Computed values

Pd3Au5 (P4mm, tetragonal) / r²SCAN / calculated bandgap 0.00 eV
SnSi2 (Fm-3m, cubic) / PBEsol / electronic density of states near the Fermi level (within about 0.2 eV) 0.596 states/eV per atom / average Fermi velocity 10.89 10⁵ m/s / energy difference ΔE with respect to the Cm phase 555.5 meV/atom
MnZr2MoB8 (Pmmm) / WC / total magnetic moment per atom 0.26 μB/atom
Cd6Sn2Se7Te (Pm) / PET-OMAD-S (machine-learned potential) / lowest optical-branch frequency at the BZ center (negative for an imaginary mode) 31.68 cm^-1
Ni3Al4 (C2/m, monoclinic) / MEAM (force field) (remark: doubtful: it relaxed to a cell whose proportions differ from the given one's by over 8%) / volume per atom 14.0 Å³/atom
zinc-blende SnC / r²SCAN+rVV10 / G_VRH 93.10 GPa / E_Hill 228.6 GPa / C11 219.1 GPa / C12 100.2 GPa / C44 125.8 GPa
CuBiO2 (P4mm, tetragonal) / PBE+D3(BJ) / elastic Debye temperature θ_D 215.6 K
zinc-blende SiGe (F-43m), +1% biaxial strain in the (001) plane / PBEsol / volume per atom 21.5 Å³/atom
chalcopyrite CuInS2 (I-42d, tetragonal) / PBE / volume per atom 21.9 Å³/atom [measured: volume 21.04 Å³/atom (diffraction)]
Mg4TlSb (R-3m, rhombohedral) / PET-OMAD-S (machine-learned potential) / G_VRH 25.57 GPa / E_Hill 63.81 GPa / C11 74.98 GPa / C12 25.96 GPa / C13 25.39 GPa / C33 76.37 GPa
wurtzite MgO (P63mc, hexagonal), (11-20) in-plane biaxial strain of +3% / rigid-ion Morse (force field) / strain energy 8.504 meV/atom / mean biaxial stress (tension positive) 4.082 GPa
Na3NbO8 (I-42m), +2% biaxial strain in the (001) plane / PBE / calculated bandgap 2.77 eV
CuGeAs (F-43m, cubic) / r²SCAN / formation energy per atom 0.18 eV atom⁻¹
RbVO2 (P4/mmm, tetragonal), with the lattice vectors of KVO2 / SCAN / total magnetic moment per atom 0.50 μB/atom
cubic SrZrO3 (Pm-3m, cubic) / MS2 / calculated bandgap 3.61 eV
NbSiC2 (P3m1, trigonal) / PET-OMat-S (machine-learned potential) / bulk elastic modulus 186 GPa